VS2 (I-42d, no. 122) by DFT-r2SCAN → largest atomic moment 1.08 μB, magnetisation 0.16 T, lead of parallel spins over the best other order 47 meV per magnetic atom
TaSi2N4 (R3m, no. 160) by DFT-r2SCAN → largest atomic moment 0.28 μB, magnetisation 0.00 T, lead of parallel spins over the best other order -35 meV per magnetic atom
Mn7Ni4Al5 (P-43m, no. 215) by DFT-r2SCAN → largest atomic moment 3.62 μB, magnetisation 0.15 T, size of the spin polarisation at Fermi level 5 %, lead of parallel spins over the best other order -141 meV per magnetic atom
Nd9Th (R-3m, no. 166) by r2SCAN+rVV10 (remark: 4f moments left out) → largest atomic moment 0.26 μB, magnetisation 0.00 T, size of the spin polarisation at Fermi level 0.00 %, lead of parallel spins over the best other order -41 meV per magnetic atom
La2Np3O8Se (P-3m1, no. 164) by r2SCAN+U (remark: the magnetic order is undecided) → largest atomic moment 2.66 μB, magnetisation 0.47 T, lead of parallel spins over the best other order 0.0 meV per magnetic atom
perovskite GdScO3 by DFT-r2SCAN → largest atomic moment 6.85 μB, magnetisation 0.00 T, lead of parallel spins over the best other order -2 meV per magnetic atom
AlCr2V3O12 (C2/m, no. 12) by r2SCAN+U → largest atomic moment 2.29 μB, magnetisation 0.00 T, lead of parallel spins over the best other order -1 meV per magnetic atom
ThCoGe (Pnma, no. 62) by DFT-r2SCAN → largest atomic moment 1.20 μB, magnetisation 0.19 T, size of the spin polarisation at Fermi level 19 %, lead of parallel spins over the best other order 8 meV per magnetic atom
Ba2TiTaO6 (Fm-3m, no. 225) by DFT-r2SCAN (remark: the magnetic order is undecided) → largest atomic moment 0.28 μB, magnetisation 0.00 T, size of the spin polarisation at Fermi level 0.00 %, lead of parallel spins over the best other order -6 meV per magnetic atom
L12 Co3Pt by DFT-r2SCAN → largest atomic moment 2.12 μB, magnetisation 1.53 T, size of the spin polarisation at Fermi level 67 %, lead of parallel spins over the best other order 165 meV per magnetic atom; vs expt.: Co3Pt (hexagonal, P63/mmc): saturation magnetisation = 1.382 T
ScHfCo4 (F-43m, no. 216) by DFT-r2SCAN → largest atomic moment 1.41 μB, magnetisation 0.59 T, size of the spin polarisation at Fermi level 34 %, lead of parallel spins over the best other order 55 meV per magnetic atom
Sr3Fe2O5Cl2 (I4/mmm, no. 139) by r2SCAN+U → largest atomic moment 3.76 μB, magnetisation 0.00 T, lead of parallel spins over the best other order -299 meV per magnetic atom; vs expt.: ordered moment = 4.4 μB (for Fe, at a low temperature, by neutron diffraction, on a powder)
Ca2FeNbO6 (R3, no. 146) by r2SCAN+U → largest atomic moment 3.97 μB, magnetisation 0.00 T, lead of parallel spins over the best other order -19 meV per magnetic atom
Cu7MgGe8O24 (P2/m, no. 10) by DFT-PBEsol → largest atomic moment 0.56 μB, magnetisation 0.00 T, lead of parallel spins over the best other order -68 meV per magnetic atom
NiV2O6 (P21/c, no. 14) by r2SCANh → largest atomic moment 1.65 μB, magnetisation 0.00 T, lead of parallel spins over the best other order -4 meV per magnetic atom
Au3NbTe4 (P-3m1) by r2SCAN+rVV10 → largest atomic moment 1.28 μB, magnetisation 0.00 T, size of the spin polarisation at Fermi level 0.00 %, lead of parallel spins over the best other order -11 meV per magnetic atom
Ti2N (R-3m, no. 166) by r2SCAN+D3 → largest atomic moment 0.24 μB, magnetisation 0.00 T, size of the spin polarisation at Fermi level 0.00 %, lead of parallel spins over the best other order -11 meV per magnetic atom
KMnVO4 (R-3, no. 148) by r2SCAN+U → largest atomic moment 4.16 μB, magnetisation 0.00 T, lead of parallel spins over the best other order -60 meV per magnetic atom
Ni5O8 (C2/m) by r2SCAN+U → largest atomic moment 1.66 μB, magnetisation 0.00 T, lead of parallel spins over the best other order -80 meV per magnetic atom
Cr16O23 (P2, no. 3) by r2SCAN+U → largest atomic moment 2.52 μB, magnetisation 0.00 T, lead of parallel spins over the best other order -60 meV per magnetic atom
Lu2Cu2O5 (Pna21) by r2SCAN+U → largest atomic moment 0.67 μB, magnetisation 0.00 T, lead of parallel spins over the best other order -1 meV per magnetic atom
Cs2CuO2 (Immm, no. 71) by r2SCAN+U → largest atomic moment 0.37 μB, magnetisation 0.00 T, lead of parallel spins over the best other order -2 meV per magnetic atom
ReFeB (Pnma) by DFT-r2SCAN → largest atomic moment 2.35 μB, magnetisation 0.00 T, size of the spin polarisation at Fermi level 0.00 %, lead of parallel spins over the best other order -12 meV per magnetic atom
CoTe (F-43m, no. 216) by r2SCAN+rVV10 → largest atomic moment 2.17 μB, magnetisation 0.00 T, lead of parallel spins over the best other order -194.5 meV per magnetic atom
kagome-staircase Ni3V2O8 by r2SCAN+U (remark: the magnetic order is undecided) → largest atomic moment 1.68 μB, magnetisation 0.17 T, lead of parallel spins over the best other order 0.0 meV per magnetic atom; vs expt.: ordered moment = 2.28 μB (single crystal, for Ni, 0.1 K, single-crystal neutron diffraction)
Na3MnF6 (P21/c) by r2SCAN+U (remark: the magnetic order is undecided) → largest atomic moment 3.29 μB, magnetisation 0.38 T, lead of parallel spins over the best other order 0.0 meV per magnetic atom
Co3Ni7 (C2/m) by DFT-r2SCAN → largest atomic moment 2.05 μB, magnetisation 1.19 T, size of the spin polarisation at Fermi level 70 %, lead of parallel spins over the best other order 68 meV per magnetic atom
V2WSe3S3 (P63cm, no. 185) by r2SCAN+rVV10 → largest atomic moment 0.95 μB, magnetisation 0.00 T, lead of parallel spins over the best other order -23 meV per magnetic atom
Ag2CoSnS4 (I-4, no. 82) by r2SCAN+rVV10 → largest atomic moment 2.29 μB, magnetisation 0.00 T, lead of parallel spins over the best other order -14 meV per magnetic atom
La2NiTiO6 (P21/m) by r2SCAN+U → largest atomic moment 1.67 μB, magnetisation 0.00 T, lead of parallel spins over the best other order -30 meV per magnetic atom; vs expt.: La2NiTiO6 (P21/c): ordered moment = 2.05 μB (for Ni, 1.5 K, neutron powder diffraction)
Nb3V3O8 (P2/m, no. 10) by r2SCAN+U → largest atomic moment 2.22 μB, magnetisation 0.00 T, lead of parallel spins over the best other order -85 meV per magnetic atom
TiCu7 (Fm-3m, no. 225) by DFT-r2SCAN → largest atomic moment 0.76 μB, magnetisation 0.14 T, size of the spin polarisation at Fermi level 63 %, lead of parallel spins over the best other order 5 meV per magnetic atom